{"formula": "CsRbHfF4Br2", "sg": "Cm", "case": "1 + 1 superlattice", "xc": "PET-MAD-S 1.6+D3(BJ) (machine-learned potential)", "remark": "doubtful: it relaxed to a cell whose proportions differ from the given one's by over 8%", "volume [Å³ per atom]": 25}
{"formula": "Mo2CoNi", "sg": "Pmm2", "xc": "TM", "remark": "doubtful: it includes the strain energy of another functional's geometry", "formation energy [eV per atom]": 0.0}
{"formula": "CsRbH2Te2", "sg": "P21/m", "case": "SL with (m, n) = (2, 2)", "xc": "hybrid DFT (HSE06)", "formation energy [eV per atom]": -0.6}
{"formula": "Cu2AlGaTe4", "sg": "I-4", "case": "SL with (m, n) = (1, 1)", "xc": "hybrid DFT (HSE06)", "calculated band gap [eV]": 1.6, "measured": "Cu2AlGaTe4 (alloy, I-42d): band gap = 1.65 eV (film, optical absorption)"}
{"formula": "TaNbAl6", "sg": "P4/nmm", "case": "SL with (m, n) = (2, 2)", "xc": "hybrid DFT (HSE06)", "elastic Debye temperature [K]": 587.8}
{"formula": "SnGeS2", "sg": "Pmc21", "case": "SL with (m, n) = (3, 3)", "xc": "r2SCAN+rVV10", "mean distance from Ge to its 3 nearest neighbours [Å]": 2.432}
{"formula": "cubic potassium tantalate", "xc": "MS0", "onset of strong absorption (10 per μm) [eV]": 3.255, "reflectance at 589 nm [%]": 16.84, "refractive index at 589 nm": 2.392, "extinction coefficient at 589 nm": 0.000, "refractive index at 193 nm": 1.636, "extinction coefficient at 193 nm": 1.893, "measured": "refractive index = 2.14 (single crystal, long-wavelength electronic limit n_inf, extrapolated)"}
{"formula": "Sr2VO3", "sg": "P-3m1", "xc": "MACE-MPA-0 (machine-learned potential)", "remark": "not the ground state", "bulk modulus [GPa]": 109}
{"formula": "niobium disulfide", "sg": "R-3m", "xc": "r2SCAN-L", "remark": "doubtful: it includes the strain energy of another functional's geometry", "formation energy [eV per atom]": -1.2, "measured": "NbS2 (phase not stated): formation enthalpy = -356 kJ/mol (298.15 K)"}
{"formula": "GdLuO3", "sg": "P-3m1", "case": "2 + 2 superlattice", "xc": "MVS", "mean electron effective mass [electron masses]": 1.13}
{"formula": "ZnGaPO", "sg": "Pmc21", "xc": "hybrid DFT (HSE06)", "remark": "doubtful: it includes the strain energy of another functional's geometry", "formation energy [eV per atom]": -0.8}
{"formula": "LaPdGa2", "sg": "Cmcm", "xc": "r2SCAN-L", "density of states within about 0.4 eV of the Fermi level [states/eV per atom]": 0.646}
{"formula": "CrFeIrPt", "sg": "Pmm2", "case": "SL with (m, n) = (1, 1)", "xc": "DFT (r2SCAN)", "remark": "not the ground state", "formation energy [eV per atom]": -0.1}
{"formula": "ZrTiTa2Co2", "sg": "Cmmm", "case": "SL with (m, n) = (1, 1)", "xc": "DFT (r2SCAN)", "mean distance from Ti to its 15 nearest neighbours [Å]": 2.960}
{"formula": "Fe3Pd2Pt2Ni", "sg": "I4mm", "case": "1 + 1 superlattice", "xc": "DFT (PBEsol)", "density of states within about 0.4 eV of the Fermi level [states/eV per atom]": 0.874, "spin polarisation near the Fermi level [%]": -48.46, "largest spin moment on one atom [μB]": 3.079, "magnetocrystalline anisotropy (positive for an easy axis) [meV/atom]": 0.435, "magnetocrystalline anisotropy per volume (positive for an easy axis) [MJ/m³]": 5.291, "orbital moment of the most magnetic element [μB]": 0.073}
{"formula": "TlInSb4", "sg": "P6/mmm", "case": "SL with (m, n) = (2, 2)", "xc": "DFT (r2SCAN)", "calculated band gap [eV]": 0.0}
{"formula": "Ti2TaMoCu2", "sg": "P4mm", "case": "SL with (m, n) = (1, 1)", "xc": "MS0", "density of states within about 0.4 eV of the Fermi level [states/eV per atom]": 0.718}
{"formula": "HfTiPd6", "sg": "P4/mmm", "case": "SL with (m, n) = (1, 1)", "xc": "PET-OMat-S (machine-learned potential)", "formation energy [eV per atom]": -0.8}
{"formula": "Ir3Ge2", "sg": "P-3m1", "xc": "DFT (r2SCAN)", "density [g/cm³]": 15.60, "mean distance to the nearest neighbour [Å]": 2.471, "lattice constant a [Å]": 4.084, "lattice constant c [Å]": 5.319, "mean distance from Ge to its 8 nearest neighbours [Å]": 2.557}
{"formula": "cadmium bromide", "case": "ultrathin sheet, parallel-stacked bilayer, Br on top of Br", "xc": "PBEsol+D3", "electron affinity [eV]": 4.3}
{"formula": "NiAuSn4", "sg": "P4/mmm", "xc": "optB88-vdW", "density of states within about 0.4 eV of the Fermi level [states/eV per atom]": 0.461}
{"formula": "rock-salt KBr", "sg": "Fm-3m", "xc": "DFT (PBEsol)", "static dielectric constant": 5, "measured": "static permittivity = 4.9 (B1, 100 Hz to 10 GHz)"}
{"formula": "Ca2Ni3CuSiGe", "sg": "P3m1", "case": "SL with (m, n) = (1, 1)", "xc": "SevenNet-0 (machine-learned potential)", "bulk modulus [GPa]": 65}
{"formula": "Ba3STe2", "sg": "P-3m1", "xc": "SOGGA11-X", "calculated band gap [eV]": 3.9}
{"formula": "L12 TaRh3", "xc": "hybrid DFT (HSE06)", "formation energy [eV per atom]": -0.8}
{"formula": "Mg2PdAl", "sg": "P63/mmc", "xc": "DFT (PBEsol)", "formation energy [eV per atom]": -0.5}
{"formula": "TaMnFe", "sg": "Imma", "xc": "DFT (r2SCAN)", "density [g/cm³]": 12.78, "mean distance to the nearest neighbour [Å]": 2.488, "lattice constant a [Å]": 4.668, "lattice constant b [Å]": 4.838, "lattice constant c [Å]": 6.714, "mean distance from Ta to its 16 nearest neighbours [Å]": 2.817}
{"formula": "PdAl", "sg": "Pnma", "xc": "hybrid DFT (HSE06)", "density of states within about 0.4 eV of the Fermi level [states/eV per atom]": 0.209}
{"formula": "RbCsKCu3P2", "sg": "R3m", "case": "SL with (m, n) = (1, 1)", "xc": "DFT (PBEsol)", "hole mass (harmonic mean over directions) [m_e]": 1.208, "shear modulus (Hill average) [GPa]": 9.53, "Young's modulus (Hill average) [GPa]": 25.48, "highest zone-centre vibration of the computed cell [cm⁻¹]": 370.6, "Poisson's ratio (Hill average)": 0.336, "longitudinal speed of sound in a polycrystal [km/s]": 3.023}
{"formula": "CaSn2Se3", "sg": "P-3m1", "xc": "DFT (LDA)", "volume [Å³ per atom]": 26}
{"formula": "Hf2Fe2Ir2AlGa", "sg": "P-4m2", "case": "SL with (m, n) = (1, 1)", "xc": "LAK", "remark": "doubtful: it includes the strain energy of another functional's geometry", "formation energy [eV per atom]": -0.6}
{"formula": "LaCoInGaBi", "sg": "Pmm2", "case": "SL with (m, n) = (2, 2)", "xc": "hybrid DFT (HSE06)", "volume [Å³ per atom]": 24}